Simulation summary

crystal  symmetry  method  result  expt.
ZrSc3Ru4  Im-3m  GGA-PBEsol  D(E) averaged from about 0.4 eV below to about 0.4 eV above EF 0.739 states/eV per atom; G_Hill 74.04 GPa; aggregate Young's modulus Y (VRH) 193.9 GPa; max. Γ phonon freq. (computed cell) 266.7 cm⁻¹; mixing enthalpy with respect to Pm-3m ZrRu and Pm-3m ScRu -36.15 meV atom⁻¹; VRH Poisson's ratio 0.310  -
YTl  R-3m  DFT-LDA  D(E) averaged from about 0.4 eV below to about 0.4 eV above EF 0.653 states/eV per atom  -
hexagonal niobium diboride  -  RPBE  D(E) averaged from about 0.4 eV below to about 0.4 eV above EF 0.325 states/eV per atom  -
D022 niobium trialuminide  I4/mmm  GGA-PBEsol  D(E) averaged from about 0.4 eV below to about 0.4 eV above EF 0.155 states/eV per atom; G_Hill 110.7 GPa; aggregate Young's modulus Y (VRH) 260.4 GPa; max. Γ phonon freq. (computed cell) 396.2 cm⁻¹; VRH Poisson's ratio 0.176; longitudinal sound velocity vl (polycrystalline) 7.813 km/s  -
lithium  Fm-3m  GGA-PBE  D(E) averaged from about 0.4 eV below to about 0.4 eV above EF 0.476 states/eV per atom; direction-averaged ωp 6.636 eV; ⟨ρλ⟩ (orientational average) 9.409 10⁻¹⁶ Ω m²; E − E_bcc 1.64 meV atom⁻¹  Li (Im-3m): plasma energy 6.4 eV (Drude fit to optical data)
rock-salt scandium nitride  -  revPBE  D(E) averaged from about 0.4 eV below to about 0.4 eV above EF 0.034 states/eV per atom  -
Zr3V  Fm-3m  r²SCAN  D(E) averaged from about 0.4 eV below to about 0.4 eV above EF 0.998 states/eV per atom; spin polarization P close to the Fermi level -13.48 %; maximum atom-resolved spin moment 2.301 μB  -
bcc indium  -  DFT-LDA  D(E) averaged from about 0.4 eV below to about 0.4 eV above EF 0.482 states/eV per atom  -